Calculated properties

When hexagonal silica (P6₃22) (-0.8% [112̄0] uniaxial strain) is calculated with non-SCC DFTB (tight binding), the strain-induced change in total energy is 0.210 meV/atom and the longitudinal stress in uniaxial tension (+) or compression (−) is -0.577 GPa.
When hexagonal tin ditelluride (P6̄m2) is calculated with HSEsol, the calculated band-gap energy is 0.00 eV.
When LiTiRhSn (F-43m) is calculated with MACE-MPA-0 (machine-learned potential), the average volume per atom is 15.5 A^3/atom.
We ran rVV10 on C22H12Se4 (P-1) and found that its wavenumber of the lowest-lying optical phonon at the Brillouin zone centre (negative if imaginary) is 18.35 cm^-1.
When tetragonal ScNiNS (P4/mmm) is calculated with r²SCAN, the ΔHf is -1.01 eV/atom.
We ran MACE-MPA-0 (machine-learned potential) on tetragonal W₂Ir₃Zn (P4/mmm) and found that its bulk elastic modulus is 287 GPa.
When tetragonal NbPbAs (P4/nmm) is calculated with HSE, the ΔHf is 0.16 eV/atom.
We ran GGA-PBEsol on monoclinic In₆AlAs₂P₅ (Cm) and found that its CBM effective mass is 0.05 mₑ.
When MnFe2Al3 (P4/mmm) is calculated with r²SCAN (remark: doubtful: it relaxed to a cell whose proportions differ from the given one's by over 8%), the calculated band-gap energy is 0.00 eV.
We ran GGA-PBEsol on Al5P2AsSb2 (I-4m2) and found that its bulk elastic modulus is 69 GPa.
When CuCrO4 (Cmcm) is calculated with PBEsol+DMFT, the maximum dynamically screened moment of a d shell in the paramagnetic state is 0.880 μ_B and the maximum equal-time d-shell moment is 1.674 μ_B.
When Hf2ZrMo3N6 (P-62m) is calculated with TPSS, the ΔHf is -0.97 eV/atom.
When triclinic ordered Sr₀.₅Ca₀.₅Mg₂Al₂N₄ (P1) (+1.5% equibiaxial strain in (001)) is calculated with r²SCAN, the average volume per atom is 12.4 A^3/atom.
When orthorhombic CoNi₄Cu₃ (Cmmm) (in the CoNi₄Ag₃ lattice) is calculated with GGA-PBEsol, the N(E) within ~0.2 eV of EF is 1.269 states/eV per atom, the spin polarization near the Fermi level is -71.88 % and the highest spin magnetic moment among all atomic sites is 1.949 μ_B.
When cubic LiTiCoSn (F4̄3m) is calculated with HSE, the calculated band-gap energy is 1.56 eV.
When trigonal HfMo₃Se₂Te₆ (P3m1) (+2.4% [0001] uniaxial strain) is calculated with LDA, the N(E) within ~0.4 eV of EF is 0.269 states/eV per atom.
When orthorhombic InB₃P₂Sb₂ (Cmm2) is calculated with MACE-MPA-0 (machine-learned potential) (remark: doubtful: it relaxed to a cell whose proportions differ from the given one's by over 8%), the average volume per atom is 18.1 A^3/atom.
When tetragonal Cu₃AsTe₄ (I4̄2m) is calculated with PET-OMat-S (machine-learned potential), the c44 is 20.64 GPa, the Poisson's ratio (Voigt–Reuss–Hill average) is 0.367, the longitudinal wave velocity of the polycrystalline aggregate is 3.508 km s⁻¹, the transverse wave speed cT in a polycrystalline solid is 1.608 km s⁻¹ and the θD^el is 179.4 K.
We ran PET-OMAD-S (machine-learned potential) on Pd4Tl3 (R-3) and found that its ΔHf is -0.19 eV/atom.
We ran r²SCAN on WCrSi3C5 (P3m1) and found that its magnetization M is 0.18 μB/atom.
When triclinic CaZrSiGeO₇ (P1) (-2.4% equibiaxial strain in (001)) is calculated with PET-OMat-S (machine-learned potential), the average volume per atom is 13.0 A^3/atom.
When PuNi5 (P6/mmm) (+0.5% biaxial strain in the (0001) plane) is calculated with GGA-PBEsol, the half-trace of the in-plane stress tensor (compression negative) is 1.593 GPa.
Experiment gives C8O4Se2 (Pnnm) at ambient pressure a volume of 15.39 Å³/atom (diffraction). When orthorhombic C₈O₄Se₂ (Pnnm) (at 2 gigapascals) is calculated with r2SCAN+D3(BJ), the average volume per atom is 13.4 A^3/atom.
We ran PET-OMat-S (machine-learned potential) on tetragonal Mn₂NiPd (P4/nmm) (remark: not the ground state) and found that its average volume per atom is 13.2 A^3/atom.
When triclinic C₁₂H₁₄N₄O₆Hg (P1̄) (in the C₁₂H₁₄N₄O₆Zn lattice) is calculated with HSE06+D3(BJ), the calculated band-gap energy is 3.64 eV.
When trigonal PbSn₂S₃ (P3̄m1) (-2.25% [11̄00] uniaxial strain) is calculated with HSE, the calculated band-gap energy is 0.00 eV.
When tetragonal InSn₂ (I4/mmm) is calculated with LDA, the N(E) within ~0.2 eV of EF is 0.497 states/eV per atom and the Fermi-surface average of vF is 11.76 10⁵ m/s.
We ran GGA-PBEsol on tetragonal NbCu₂Co (P4/mmm) and found that its N(E) within ~0.2 eV of EF is 1.107 states/eV per atom and its Fermi-surface average of vF is 2.997 10⁵ m/s.
Measurements on unstrained MoO3 (orthorhombic layered, Pnma) find a band gap of 3.0 eV. We ran LDA on MoO3 (Cmcm) (+1% uniaxial strain along [010]) and found that its calculated band-gap energy is 0.00 eV.
When tetragonal TiCoIrAg (P4₂22) is calculated with PET-OMat-S (machine-learned potential), the average volume per atom is 14.8 A^3/atom.
We ran HSE on monoclinic ordered Al₀.₅Ga₀.₅VO₄ (Cm) and found that its calculated smallest direct gap is 3.792 eV.
When beta-aluminum titanate (Cmcm) is calculated with r²SCAN, the CBM effective mass is 2.58 mₑ.